* As1 B1 In3 Sb3 (space group No. 160): PBEsol lowest ω_opt(Γ) (< 0 if imaginary) 29.08 cm⁻¹
* gallium(III) antimonide (space group No. 166): PBEsol (remark: without LO-TO splitting) ω_max(Γ) 241 cm⁻¹ [observed: GaSb (F-43m): highest zone-centre phonon 226 cm⁻¹ (by Raman scattering, on a bulk sample)]
* Mo1 S12 W3 (space group No. 75): HSE06+D3 calculated energy band gap 1.76 eV
* Ga1 In4 P2 Sb3 (space group No. 160), +1.6% (0001) biaxial strain: HSE06 volume per atom 30.7 Å^3/atom
* Cr2 Tl1 (space group No. 139): optB86b-vdW volume per atom 14.9 Å^3/atom
* Al3 Ca3 Co1 Cu2 Sr3 (space group No. 8), under 2 GPa: PBEsol calculated energy band gap 0.00 eV
* Au2 Cu1 Te4 V1 (space group No. 111): r2SCAN+SOC E_f -0.24 eV per atom
* Hf1 Mo3 Nb2 (space group No. 65), lattice parameters set to TaNb2Mo3 values: r2SCAN DOS within ~0.2 eV of EF 0.842 states/eV per atom, free-carrier plasma energy averaged over all directions 7.379 eV, orientationally averaged ρλ figure of merit 6.615 10⁻¹⁶ Ω m²
* H6 Mg2 Sr1 (space group No. 123), under 8 GPa: HSE06 calculated energy band gap 3.69 eV
* Nb1 O5 V1 (space group No. 40), +2.4% (001) biaxial strain: r2SCAN a-axis length 9.699 angstrom, b-axis lattice constant 7.912 angstrom, lattice constant c 7.417 angstrom, calculated density 2.612 g cm⁻³, ⟨dNN⟩ 1.703 angstrom, shortest V nearest-neighbour distance 1.702 angstrom
* CsLiSnBr4Cl2 (space group C2), -2% biaxial strain in the (001) plane: SG4 volume per atom 35.0 Å^3/atom
* Cd4 S1 Se2 Te1 (space group No. 115), under 4 GPa: Stillinger-Weber (force field) (remark: without LO-TO splitting) ω_max(Γ) 385 cm⁻¹
* Al4 As3 P1 (space group No. 25): PBEsol aggregate shear-wave velocity VS 3.479 km/s, Debye temperature from elastic wave velocities 409.7 K
* Cs1 K1 Mg4 P4 Rb2 (space group No. 107), +2% (100) biaxial strain: r2SCAN volume per atom 28.0 Å^3/atom
* cotunnite hafnium dioxide, -1% [010] uniaxial strain: r2SCAN static dielectric constant κ 25.9 [observed: HfO2 (phase not stated): static permittivity 25 (gate dielectric)]
* Hf1 Pt1 Se6 Sn1 (space group No. 8): HSE06+D3(BJ) volume per atom 22.7 Å^3/atom
* Al3 As2 P1 (space group No. 44): N12 volume per atom 21.4 Å^3/atom
* C1 Nb1 Sn1 Ti1 (space group No. 164): PBEsol DOS within ~0.2 eV of EF 0.476 states/eV per atom, VRH shear modulus G 93.98 GPa, isotropic Young's modulus in the Voigt–Reuss–Hill (VRH) scheme 235.1 GPa, elastic stiffness coefficient c11 269.8 GPa, elastic stiffness coefficient c12 99.87 GPa, elastic stiffness coefficient c13 99.65 GPa
* MnSi (space group Pm-3m): rSCAN DOS within ~0.2 eV of EF 0.910 states/eV per atom, mean magnitude of the group velocity on the Fermi surface 4.226 10⁵ m/s
* Cl2 S1 Sr2 (space group No. 166): LDA lowest ω_opt(Γ) (< 0 if imaginary) 80.91 cm⁻¹
* Ru1 Ta3 W2 (space group No. 35): PBEsol calculated energy band gap 0.00 eV
* erbium oxysulphide (space group No. 164): HISS maximum local spin moment 2.970 Bohr magnetons
* B1 P1 Si2 (space group No. 122): PBEsol on HSE06 bands + SOC (remark: doubtful) spherically averaged electron mobility μn (300 K) 902.2 cm² V⁻¹ s⁻¹, 300 K electron mobility parallel to the basal plane 1268 cm² V⁻¹ s⁻¹, μn (∥ c, T = 300 K) 169.6 cm² V⁻¹ s⁻¹, electron mobility along the stress direction at 300 K 1268 cm² V⁻¹ s⁻¹, electron mobility μe at 300 K averaged over directions normal to the stress axis 719.0 cm² V⁻¹ s⁻¹, direction-averaged hole drift mobility at 300 K 682.7 cm² V⁻¹ s⁻¹
* Mo3 Nb2 Ta1 (space group No. 10): r2SCAN intrinsic resistivity at 300 K 6.5 μΩ-cm
* Ir1 Mn1 Ni1 V1 (space group No. 47), +2% [100] uniaxial strain: r2SCAN (remark: doubtful) d_max from Ir to its first coordination shell 2.663 angstrom, average strain perpendicular to the loading direction -0.685 %
* La6 O2 Ti3 (space group No. 139): MACE-MPA-0 (machine-learned potential) E_f -0.61 eV per atom
* Al4 Cd1 O8 Zn1 (space group No. 12): r2SCAN+D3(BJ) conduction-band effective mass 0.33 mₑ
* Cs1 K1 S1 (space group No. 129): PBEsol calculated density 3.255 g cm⁻³, ⟨dNN⟩ 3.204 angstrom, a-axis length 5.042 angstrom, lattice constant c 8.190 angstrom, average of the 4 shortest interatomic distances from the K site 3.124 angstrom
* Cu1 Ir1 La1 (space group No. 74): PBEsol bulk modulus K 139 GPa
* WSnO4 (space group Pnna): PBEsol (remark: without LO-TO splitting) ω_max(Γ) 952 cm⁻¹ [observed: highest zone-centre phonon 778 cm⁻¹ (powder, micro-Raman spectroscopy)]
* Ca4 Co1 (space group No. 221): PBEsol (remark: without LO-TO splitting) ω_max(Γ) 203 cm⁻¹
* Ga1 La1 Pt2 Ti1 (space group No. 119): r2SCAN DOS within ~0.2 eV of EF 0.846 states/eV per atom, free-carrier plasma energy averaged over all directions 3.111 eV, Drude plasma frequency for light polarized in the basal plane 3.635 eV, c-axis Drude plasma frequency 1.615 eV, orientationally averaged ρλ figure of merit 17.17 10⁻¹⁶ Ω m², basal-plane resistivity scaling figure of merit (ρ0λ) 12.77 10⁻¹⁶ Ω m²